hexagonal GaS by r2SCAN+D3 → static dielectric constant κ 8.0; vs measured: static permittivity = 8.63 (average over crystal directions)
CuSe3Br (Pmna) by revTPSS, Reuss's bound, as under hydrostatic pressure → bulk modulus 8 GPa
orthorhombic BeSiN₂ (#33) by r2SCAN0 → rigidity modulus μ of the isotropic aggregate 196 GPa, tensile modulus (isotropic) 466 GPa, isotropic transverse contraction ratio 0.187, C11 552 GPa, C12 132 GPa, C13 85.3 GPa
orthorhombic Gd1 Si1 (#62) by HSEsol → unit cell dimension a 7.918 angstrom, lattice constant b 3.842 angstrom, lattice parameter c 5.719 angstrom; vs measured: a = 7.973, b = 3.858, c = 5.753 Å (diffraction, on the paper's own axes)
Na7Co2O6 (C2/c) by optB86b-vdW → Co spin moment 2.35 Bohr magnetons, O spin moment 0.27 Bohr magnetons
LiF (Fm-3m) by revPBE → zone-center transverse-optic mode frequency ωTO 234 1/cm; vs measured: zone-centre TO phonon = 307 cm⁻¹ (cubic)
orthorhombic P1 Re2 (#62) by HSE06+D3 → heat of formation -0.51 eV/atom
monoclinic Te3 Tl2 (#9) by r2SCANh → unit cell dimension a 12.124 angstrom, lattice constant b 6.850 angstrom, lattice parameter c 10.515 angstrom, interaxial angle β 122.69 deg
monoclinic Ca2 H2 Mg5 O24 Si8 (#12) by RPBE → atomic volume 12.0 Å3/atom; vs measured: volume = 11.04 Å³/atom (diffraction)
trigonal Ca1 N2 Zn2 (#164) by SCAN → unit cell dimension a 3.435 angstrom, lattice parameter c 5.958 angstrom; vs measured: a = 3.464, c = 6.01 Å (powder X-ray diffraction)
Li2TiGeO5 (P4/nmm) by PBEsol → unit cell dimension a 6.604 angstrom, lattice parameter c 4.427 angstrom; vs measured: a = 6.611, c = 4.437 Å (X-ray powder diffraction)
perovskite BaZrS₃ (#62), lattice parameters and atomic positions from r2SCAN+rVV10 by PBE0 → calculated minimum direct band gap 2.46 eV; vs measured: band gap = 1.88 eV (powder, diffuse reflectance)